Simulation summary

| Crystal | Space group | Case | Method | Remark | Result | measured |
|---|---|---|---|---|---|---|
| PtNiAl2 | Pmn21 | (100) surface, 4.1 Å film | r2SCAN | - | workfunction 4.8 eV | - |
| r-boron nitride | R3m, rhombohedral | sheet, 3 layers | LDA | doubtful | CBM depth below vacuum 1.8 eV | BN (cubic, F-43m): electron affinity = -0.3 eV |
| In3GaTe2Se2 | Cm, monoclinic | sheet, 2 layers | SevenNet-l3i5+D3(BJ) (machine-learned potential) | - | energy of cleavage 0.3 J m⁻² | - |
| Ge2Si | C2/m, monoclinic | - | GFN1-xTB (tight binding) | - | calculated energy of the lowest unoccupied state relative to the highest occupied state 0.172 eV | - |
| (001)-oriented TiTa2N3 surface | I4/mmm, tetragonal | 6.5 Å film | PET-OMAD-S (machine-learned potential) | - | E_surf 1.0 J m⁻² | - |
| CsCl-type ScCu | - | - | PW91 | - | calculated electronic band gap 0.0 eV | band gap = 0 eV (CsCl type, a metal, no gap) |
| tungsten disulfide | - | sheet | LDA | - | CBM depth below vacuum 4.2 eV | - |
| (11-20)-oriented hexagonal tungsten trioxide surface | P6/mmm, hexagonal | 8.6 Å film | PBEsol | - | CBM depth below vacuum 6.2 eV | WO3 (P21/c): electron affinity = 6.4 eV |
| (11-20)-oriented Ni2Cu surface | P-3m1, trigonal | 5.0 Å film | LDA | - | average DOS within approximately ±0.2 eV of the Fermi level 1.838 states/eV per atom; spin polarization near the Fermi level -79.54 %; maximum local spin moment 0.635 μ_B | - |
| CaBi2 | Cmcm | - | PET-OMat-S (machine-learned potential) | - | ΔEf -0.5 eV per atom | - |
| GaAl2N3 | Cmc21 | S substituting for N (next to 2 Al and 2 Ga), 1 in 18 | PBEsol+D3(BJ) | doubtful: it includes the strain energy of another functional's geometry | ΔE_sub 3.3 eV | - |
| Hf3Ti2Se6Te4 | P3m1 | - | PBE+D3(BJ) | - | unit-cell parameter a 3.691 Å; unit cell dimension c 31.31 Å | - |
| HfTi2VO8 | Cmmm, orthorhombic | - | LDA | - | maximum local spin moment 0.801 μ_B | - |
| Ag2TaNbO6 | R-3, rhombohedral | - | HSE06@PBE | - | calculated widest gap in the density of states around EF 3.418 eV; calculated energy of the lowest unoccupied state relative to the highest occupied state 3.418 eV | - |
| Cd2ZnS2Se | Imm2, orthorhombic | - | Stillinger-Weber (force field) | - | V/N 24 A^3/atom | - |
| In2AlGaSe2Te2 | Pm | - | PBE+D3(BJ) | - | V/N 29 A^3/atom | - |
| TaNb3Sb4 | Pmm2, orthorhombic | Nb_Ta^×, 32-atom cell | HSE06 | - | calculated energy of the lowest unoccupied state relative to the highest occupied state 0.000 eV | - |
| wurtzite InN | P63mc | Cd substituting for In, 5.56% Cd | PBEsol | doubtful | total magnetization of the cell 0.387 μ_B; maximum local spin moment 0.034 μ_B | - |
| (11-20)-oriented zinc germanium nitride surface | R3m, rhombohedral | 8.1 Å film | PET-MAD-S 1.6 (machine-learned potential) | - | E_surf 1.4 J m⁻² | - |
| chromium triiodide | P3112, trigonal | sheet, 2 layers | PBE+D3(BJ) | - | mean NN distance 2.712 Å; distance between the outermost atomic planes 9.700 Å; mean layer spacing 6.571 Å | - |
| CuAg4Al | Pm, monoclinic | - | PET-MAD-S 1.6 (machine-learned potential) | - | ΔEf 0.0 eV per atom | - |
| cobalt(II) oxide | - | (001) film, about 12 Å thick, with Mn for the outermost Co | LDA | - | average DOS within approximately ±0.2 eV of the Fermi level 1.382 states/eV per atom; spin polarization near the Fermi level -51.03 %; maximum local spin moment 4.057 μ_B | - |
| (11-20)-oriented MgZnO2 surface | P3m1, trigonal | 8.2 Å film | PBE | - | calculated smallest valence-to-conduction band gap at the same k-point 2.102 eV | MgZnO2 (alloy, P63mc): band gap = 4.5 eV (film) |
| InAl2P2As | P3m1, trigonal | Te_As, 1 in 9 | LDA | - | calculated widest gap in the density of states around EF 1.314 eV; calculated energy of the lowest unoccupied state relative to the highest occupied state 0.000 eV | - |
| GaLu2InO6 | R3 | - | MACE-MPA-0+D3(BJ) (machine-learned potential) | - | Debye temperature (elastic) 407.5 K | - |
| (0001)-oriented hcp palladium surface | - | 13.7 Å film | LDA | - | workfunction 5.8 eV | Pd (fcc, Fm-3m): work function = 5.12 eV |
| TiP-type HfP | P63/mmc | - | r2SCAN | - | ΔEf -1.4 eV per atom | - |
| (001)-oriented pyrite copper disulfide surface | - | 8.6 Å film | PBEsol | - | average DOS within approximately ±0.2 eV of the Fermi level 0.570 states/eV per atom | - |
| ScTaO4 | Cmmm | (100) surface, 10.0 Å film | PBEsol | - | CBM depth below vacuum 6.1 eV | - |
| NaBiSn2O6 | R3, rhombohedral | - | MACE-MPA-0 (machine-learned potential) | - | G_VRH 57.29 GPa; Hill-averaged Young's modulus 146.3 GPa; elastic constant C11 206.3 GPa; elastic constant C12 96.95 GPa; elastic constant C13 60.77 GPa; elastic constant C33 155.0 GPa | - |
| Sn4Se7S | R3m, rhombohedral | - | PET-OMAD-S (machine-learned potential) | - | ΔEf -0.4 eV per atom | - |
| (001)-oriented titanium dioxide-II surface | Pbcn, orthorhombic | 4.9 Å film | PBEsol | - | CBM depth below vacuum 4.5 eV | TiO2 (phase not stated): electron affinity = 4.2 eV (approximate, solar cell photoanode) |